1. D022 NbPd3 [I4/mmm], Ga substituting for Nb, 1 in 9: HISS electronic density of states near the Fermi level (within about 0.4 eV) 0.317 states/eV per atom
2. S<sub>2</sub>Y [P2<sub>1</sub>/c]: r2SCAN meta-GGA speed of sound (shear waves, polycrystal) 3.367 km s⁻¹, Debye temperature from elastic constants 409.4 K
3. NScZnZr<sub>2</sub> [P4/mmm], O<sub>i</sub><sup>0</sup>, 30-atom cell: DFT (PBEsol) electronic density of states near the Fermi level (within about 0.4 eV) 0.526 states/eV per atom
4. Sc<sub>5</sub>Si<sub>2</sub>Te [Fmmm], I<sub>Te</sub>, 1 in 4: DFT-LDA (remark: doubtful: it includes the strain energy of another functional's geometry) energy of substitution 0.9 eV
5. Hf<sub>2</sub>S<sub>10</sub>SnTi<sub>2</sub> [C2/m]: SOGGA (remark: doubtful: it includes the strain energy of another functional's geometry) E<sub>f</sub> -1.2 eV/atom
6. AsSe<sub>2</sub> [C2/m], sheet, 2 layers: optB88-vdW effective mass of electrons 0.24 mₑ
7. ordered Mg<sub>0.2</sub>Cd<sub>0.8</sub>O, (001) film, about 9 Å thick: DFT (PBEsol) electron affinity χ 4.6 eV
8. FePTa<sub>4</sub> [P4/mcc], P<sub>Fe</sub><sup>0</sup>, 24-atom cell: PBEsol+DMFT largest local d moment surviving at long times in the paramagnet 0.217 μ_B, maximum short-time (τ = 0) d-shell moment 1.735 μ_B
9. AgMg<sub>6</sub>Pt<sub>5</sub>, (001) film, about 14 Å thick ({101} on the underlying tetragonal axes), with Zn for the outermost Mg: r2SCAN meta-GGA work function Φ 4.7 eV
10. Ag<sub>2</sub>Cu [C2/m], In<sub>Ag</sub> (site 3 of 3), 1 in 24: r2SCAN meta-GGA electronic density of states near the Fermi level (within about 0.4 eV) 0.268 states/eV per atom
11. Ni<sub>2</sub>Pt<sub>3</sub>Sc [Cmmm]: MACE-MPA-0 (machine-learned potential) bulk elastic modulus 175 GPa
12. Ca2MgRh3 [P63/mmc], (10-10) surface, 4.7 Å film: BLYP (remark: doubtful: it includes the strain energy of another functional's geometry) surface formation energy 1.0 J/m^2
13. LaRh [P2<sub>1</sub>/m]: DFT (PBEsol) bulk elastic modulus 85 GPa
14. CsCl-type AlPd: LDA (VWN) electronic density of states near the Fermi level (within about 0.4 eV) 0.339 states/eV per atom
15. BaYb$_{2}$NiO$_{5}$ [No. 71]: r2SCAN meta-GGA (remark: doubtful: the pseudopotential, basis or grid may have caused an error) volume 13 A^3/atom [observed: volume = 13.11 Å³/atom (diffraction)]
16. ZrMn6AlSn5 [P-6m2], neutral Zr-on-Sn antisite (site 1 of 4), 39-atom cell: r2SCAN meta-GGA (remark: doubtful) total magnetic moment per cell 41.05 μ_B
17. F<sub>3</sub>Rh [Fd-3m], V<sub>F</sub><sup>0</sup>, 32-atom cell: HSE06 hybrid DFT computed largest energy gap near the Fermi level 0.850 eV, total magnetic moment per cell 1 μ_B, highest spin magnetic moment among all atomic sites 0.377 μ_B
18. CdGa<sub>4</sub>Sb<sub>4</sub>Se [Cm]: r2SCAN meta-GGA unit-cell parameter a 7.506 Å, unit-cell edge length b 4.335 Å, lattice parameter c 17.91 Å
19. Cu<sub>2</sub>O<sub>3</sub>Sr [Cmmm], Ce<sub>Sr</sub>, 1 in 6: DFT (PBEsol) electronic density of states near the Fermi level (within about 0.4 eV) 0.397 states/eV per atom
20. CHf<sub>6</sub>N [P-31c], Pb<sub>Hf</sub>, 1 in 24: PET-OMat-S (machine-learned potential) energy of substitution 2.1 eV
21. Al6C3N2 [R-3m], Se substituting for N, 1 in 8: DFT (PBEsol) (remark: doubtful) total magnetic moment per cell 0.125 μ_B, highest spin magnetic moment among all atomic sites 0.004 μ_B
22. ordered Hf<sub>0.5</sub>Ti<sub>0.5</sub>TaSe<sub>4</sub> [Cm], sheet, 2 layers: rVV10 work function Φ 5.1 eV
23. AsMgRu [P-62m]: r2SCAN meta-GGA unit-cell parameter a 6.707 Å, lattice parameter c 3.598 Å, mass per unit volume 7.120 g/cm^3, ⟨d<sub>NN</sub>⟩ 2.561 Å, minimum distance between any two atoms 2.463 Å
24. HfS<sub>8</sub>SnTi<sub>2</sub> [P-1]: r²SCAN+D3(BJ) average distance from Hf to its 6 nearest neighbors 2.523 Å
25. N<sub>2</sub>TiV<sub>3</sub> [Imma]: PET-OMAD-S (machine-learned potential) (remark: doubtful: the cell and its end members may not have kept one structure) mixing energy relative to Ti<sub>2</sub>N and V<sub>2</sub>N in the P42/mnm structure 17.37 meV atom⁻¹
26. InGa7P8 [Amm2], neutral In-on-Ga antisite (site 4 of 4), 32-atom cell, from the pure elements: DFT-LDA (remark: doubtful: it includes the strain energy of another functional's geometry) E<sub>f</sub> 0.5 eV
27. ScRuIn [P-62m]: PET-MAD-S 1.6 (machine-learned potential) elastic stiffness coefficient c<sub>44</sub> 44.38 GPa, VRH Poisson's ratio 0.416
28. MgB7 [Imma]: LAK (remark: doubtful: it includes the strain energy of another functional's geometry) E<sub>f</sub> -0.1 eV/atom
29. Al<sub>2</sub>CS [P-4m2], Ge<sub>C</sub>, 1 in 8: AK13 (remark: doubtful) computed largest energy gap near the Fermi level 0.602 eV
30. Ca2Mg3Y [P4/mmm]: r2SCAN meta-GGA E<sub>f</sub> -0.1 eV/atom
31. Co<sub>3</sub>O<sub>6</sub>Rb(010) [C2/m], 4.2 Å film: r2SCAN meta-GGA surface formation energy 1.1 J/m^2
32. TiPd2, (001) film, about 9 Å thick: HSE06 hybrid DFT work function Φ 4.7 eV